Simulation summary

crystal & space group & theory & E_form [eV/atom] & observed \\
\hline
rhombohedral AlNiSb & R-3m & r²SCAN+rVV10 & -0.30 & - \\
MgZn2-type Ni2U & - & r²SCAN & -0.23 & formation enthalpy = -113.7 kJ/mol (295 K, solution calorimetry in liquid aluminium) \\
monoclinic InSbO3 & C2/c & r²SCAN+rVV10 & -1.65 & - \\
tetragonal Pd9Ni2MgTe2 & P4mm & PBEsol & -0.24 & - \\